DFT results

When crystalline PdRu on amorphous ZrO2 is calculated with r²SCAN with HSE06 band edges (remark: a learned potential made the glass; doubtful), the p-type SBH is 3.256 eV.

When a Nb₆C₅/diamond(110) Schottky contact is calculated with r²SCAN with HSE06 band edges (remark: this method failed its lab check), the n-type SBH is 4.31 eV and the p-type SBH is 0.98 eV.

When a PdSn/InP(110) Schottky contact is calculated with r2SCAN, the energy per unit interface area is 0.68 J/m2.

We ran r2SCAN on a TaV₂/BAs(001) Schottky contact and found that its energy per unit interface area is 0.80 J/m2.

When the PtZr/HfO₂ interface is calculated with r2SCAN (remark: a learned potential made the glass), the vacuum WF of the gate electrode with the dielectric removed is 3.498 eV and the work of separation W_sep without relaxation is 3.103 J/m2.

We ran r2SCAN on a Hf₅Si₃/InAlAs₂(001) Schottky contact and found that its energy per unit interface area is 0.29 J/m2.

We ran a dielectric-dependent hybrid+SOC on Na0.5Ag0.5NbO3/PbTiO3 on SrTiO3(001) (remark: this method failed a lab check: barrier for electrons) and found that its conduction-band offset (PbTiO₃ minus Na₀.₅Ag₀.₅NbO₃) is 0.326 eV.

We ran r²SCAN with HSE06 band edges on V3Pt on AlAs(001) (remark: this method failed its lab check) and found that its n-type SBH is 0.99 eV and its p-type SBH is 1.00 eV.

We ran r2SCAN on a LaGa₂/O-terminated diamond(111) Schottky contact and found that its energy per unit interface area is -4.85 J/m2.

We ran r²SCAN+rVV10 on InTe(100) grown on ScTaO₄(010) (remark: this method failed a lab check: work of separation) and found that its W_sep is 0.41 J/m2.

We ran HSE06+SOC on the Al₀.₂₅Ga₀.₇₅N/Al₀.₁₂₅Ga₀.₈₇₅N heterojunction (substrate: AlN(0001)) (remark: this method failed a lab check: barrier for holes) and found that its valence-band offset (Al₀.₂₅Ga₀.₇₅N minus Al₀.₁₂₅Ga₀.₈₇₅N) is -0.118 eV.

We ran r²SCAN+rVV10 on I41/amd YSi2(001) on Pm-3m TiRe(100) and found that its W_sep is 5.28 J/m2, its minimum distance across the interface d_min is 2.40 Å and its contact potential difference Φ(YSi₂) − Φ(TiRe) is -0.17 eV.

We ran r²SCAN with HSE06 band edges on a ZrW₂/AlGaN₂(0001̄) Schottky contact (remark: this method failed its lab check) and found that its n-type SBH is -0.12 eV and its p-type SBH is 4.30 eV.

We ran r²SCAN+rVV10 on WS₂(0001) grown on YCrO₃(110) and found that its W_sep is 0.43 J/m2, its minimum distance across the interface d_min is 2.86 Å and its interfacial dipole is -0.07 eV.

When Hf₅Si₃(101̄1) grown on ZrAl₃(101) is calculated with r²SCAN+rVV10, the W_sep is 3.26 J/m2, the minimum distance across the interface d_min is 2.48 Å and the contact potential difference Φ(Hf₅Si₃) − Φ(ZrAl₃) is -0.68 eV.

We ran r²SCAN+rVV10 on ferroelectric orthorhombic ZrO₂(110) grown on c-BN(110) and found that its W_sep is 2.49 J/m2, its minimum distance across the interface d_min is 1.54 Å and its interfacial dipole is -3.20 eV.

We ran r²SCAN+rVV10 on R-3c Ga2O3(0001) on F-43m GaSb(111)A and found that its W_sep is 0.83 J/m2, its minimum distance across the interface d_min is 2.08 Å and its interfacial dipole is -0.38 eV.

When substitutional Te on Ge or Si sites at the Si₀.₅Ge₀.₅/Si(110) interface (impurity sheet density 1.19×10¹⁴ cm⁻²) is calculated with r2SCAN (remark: the alloy is an ordered stand-in), the total energy with the impurity replacing Si in the interior of Si minus that with it at the main interface site is 0.02 eV, the E(Si site, 5th atomic layer of Si) − E(main interface site) is 0.03 eV, the energy at the substitutional site in the third Si atomic layer relative to the main interface site is 0.05 eV, the energy change on moving the impurity from the main interface site to a substitutional site in the second atomic layer of Si is 0.05 eV, the energy change on moving the impurity from the main interface site to a substitutional site in the first silicon atomic layer is 0.08 eV and the E(Ge site, 1st atomic layer of Si₀.₅Ge₀.₅) − E(main interface site) is 0.00 eV.

When the B-for-Al or B-for-Ga substitution at the heterointerface of AlAs on (001)-oriented GaAs (impurity sheet density 1.56×10¹⁴ cm⁻²) is calculated with HSE06, the energy difference ΔE (Ga site in the bulk-like region of GaAs minus main interfacial site) is 0.00 eV, the site energy w.r.t. the main interface site (substituting for Ga, 4th GaAs atomic layer) is 0.00 eV, the substitutional impurity energy on the gallium site in the second atomic plane of GaAs, referenced to the principal interface site is 0.04 eV and the energy difference ΔE (Al site in the bulk-like region of AlAs minus main interfacial site) is 0.15 eV.

When InTe(111) grown on TiTe₂(0001) is calculated with r²SCAN+rVV10, the W_sep is 0.44 J/m2, the minimum distance across the interface d_min is 3.00 Å and the contact potential difference Φ(InTe) − Φ(TiTe₂) is -0.90 eV.

Experimentally, BeO (wurtzite, P63mc) has a band gap of 10.6 eV. When BeO (space group P6₃mc) is calculated with HSE06, the calculated bandgap energy is 9.60 eV.

We ran a dielectric-dependent hybrid+SOC on the β-Al₀.₅In₀.₅GaO₃/β-Al₀.₂₅Ga₁.₇₅O₃ heterojunction (substrate: β-Al₀.₂₅Ga₁.₇₅O₃(010)) (remark: this method failed a lab check: barrier for holes) and found that its valence-band offset (β-Al₀.₅In₀.₅GaO₃ minus β-Al₀.₂₅Ga₁.₇₅O₃) is 0.227 eV.

When Ta(110) grown on TmMg(110) is calculated with r²SCAN+rVV10, the W_sep is 3.14 J/m2, the minimum distance across the interface d_min is 3.00 Å and the contact potential difference Φ(Ta) − Φ(TmMg) is 1.16 eV.

We ran r2SCAN on the crystalline Ni₃W/Al₂O₃ interface, with 4.5 O/nm² at the interface (remark: a learned potential made the glass; this method failed its lab check) and found that its effective work function (EWF) is 5.114 eV.

We ran r²SCAN+rVV10 on R-3m PtCoO2(0001) on P-3m1 Er2O2Se(0001) and found that its minimum distance across the interface d_min is 2.06 Å and its interfacial dipole is 1.07 eV.

When Pm-3m Na3OCl(100) on Ia-3 AgSbF6(100) is calculated with r²SCAN+rVV10, the W_sep is 1.02 J/m2, the minimum distance across the interface d_min is 2.04 Å and the interfacial dipole is -1.07 eV.

When P-6m2 MoP(10-10) on F-43m GaN(100) is calculated with r²SCAN+rVV10 (remark: this method failed a lab check: work of separation), the W_sep is 3.52 J/m2.

When In(101)/WSi₂(001) (molybdenum disilicide type) is calculated with r²SCAN+rVV10, the W_sep is 1.78 J/m2, the work of adhesion (capped at twice the metal surface energy) is 1.03 J/m2, the Young contact angle θ_Y is 0 deg and the interfacial distance is 2.31 Å.

When a HfSi/ZnO(0001̄) Schottky contact is calculated with r2SCAN, the energy per unit interface area is -1.36 J/m2.

When Al in place of Ge or Si at the interface of CoSi2(001) on Si0.5Ge0.5(001) (0.81×10¹⁴ per cm²) is calculated with r2SCAN (remark: the contact is strongly strained; an idealized interface; this method failed its lab check), the impurity segregation energy (interface minus bulk Si₀.₅Ge₀.₅) is -0.88 eV and the impurity segregation energy (interface minus bulk CoSi₂) is -0.43 eV.

When IrO₂(100) grown on CaTiO₃(001) is calculated with r²SCAN+rVV10 (remark: this method failed a lab check: work of separation), the W_sep is 2.45 J/m2.

When an AgGaSe₂(110)/AgInS₂(110) heterostructure, lattice match 3 is calculated with r²SCAN+rVV10 with dielectric-dependent hybrid r²SCAN band edges (remark: this method missed its lab check), the valence-band offset (AgGaSe₂ minus AgInS₂) is 0.46 eV and the conduction-band offset (AgGaSe₂ minus AgInS₂) is 0.31 eV.